Calculated properties

SnTl2Se2O8 (space group R-3m) | PBEsol | lowest optical phonon at the zone centre (negative if imaginary) -37.81 cm⁻¹ | mean electronic relative permittivity 4.467 | long-wavelength refractive index (mean over directions) 2.114 | birefringence (extraordinary less ordinary index) -0.008
Ni5SbTe2 (space group I4/mmm), at p = 2 GPa | LDA | density of states within about 0.2 eV of the Fermi level 0.694 states/eV per atom
Bi3S3O2 (space group I4/mmm), +3% [100] uniaxial strain | rVV10 | volume 21.8 Å³ per atom [lab value: unstrained Bi3S3O2 (I4/mmm): volume = 20.31 Å³/atom (diffraction)]
V8N (space group Fm-3m) | optB86b-vdW | calculated band gap 0.00 eV